When tetragonal AlB2N3 [I-4m2] ((100) in-plane biaxial strain of +0.5%) is calculated with LDA, the volume is 7.2 Å³ per atom. When SiO2 (P3221) is measured, the volume is 12.56 Å³/atom (298 K, diffraction). We ran rev-vdW-DF2 on beta-cristobalite SiO2 [I-42d] and found that its volume is 14.6 Å³ per atom. Measurements on Mg (P63/mmc) find a volume of 23.79 Å³/atom (diffraction). When hcp Mg [P63/mmc] is calculated with r²SCAN, the volume is 22.6 Å³ per atom. When hexagonal ScCdGe [P63mc] is calculated with SevenNet-l3i5 (machine-learned potential), the volume is 20.5 Å³ per atom. When trigonal YInN2 [P3m1] is calculated with PBEsol, the volume is 16.5 Å³ per atom. We ran WC on MgGeN2 [P3m1] (+1.6% biaxial strain in the (0001) plane) and found that its volume is 12.3 Å³ per atom. When hexagonal NbMoCo6 [P-6m2] is calculated with PBE, the volume is 11.7 Å³ per atom. Experiment gives LaS (Fm-3m) a volume of 25.08 Å³/atom (diffraction). When rock-salt LaS [Fm-3m] is calculated with PBEsol, the volume is 24.5 Å³ per atom.